Simulation summary

Calculations on K3OI in P4/mmm with WC yield a cell volume per atom of 29.4 Å^3/atom. In the lab, K3OI (Pm-3m) shows a volume of 29.49 Å³/atom (diffraction).
With LAK, we obtain for cubic PtAu3Al8 in No. 221 a cell volume per atom of 18.2 Å^3/atom.
Calculations on tetragonal CrAu8 in No. 139 with HSE06 yield a cell volume per atom of 17.4 Å^3/atom.
With AM05, we obtain for cubic Y3InN in No. 221 (+2.25% biaxial strain in the (001) plane) a cell volume per atom of 22.5 Å^3/atom.
Calculations on 2H delafossite copper aluminum dioxide with r2SCAN+D3(BJ)-ATM yield a cell volume per atom of 9.8 Å^3/atom. In experiments on it, the volume is 9.99 Å³/atom (diffraction).
With LDA, we obtain for TaMnIrAl in F-43m (-0.75% uniaxial strain along [111]) a cell volume per atom of 13.5 Å^3/atom.
Calculations on LaAu4Sn in P6/mmm with PET-OMat-S (machine-learned potential) yield a cell volume per atom of 22.7 Å^3/atom.
With optB88-vdW, we obtain for alpha-hafnium metal (-1% biaxial strain in the (10-10) plane) a cell volume per atom of 21.8 Å^3/atom. In the lab, unstrained Hf (P63/mmc) shows a volume of 22.35 Å³/atom (diffraction).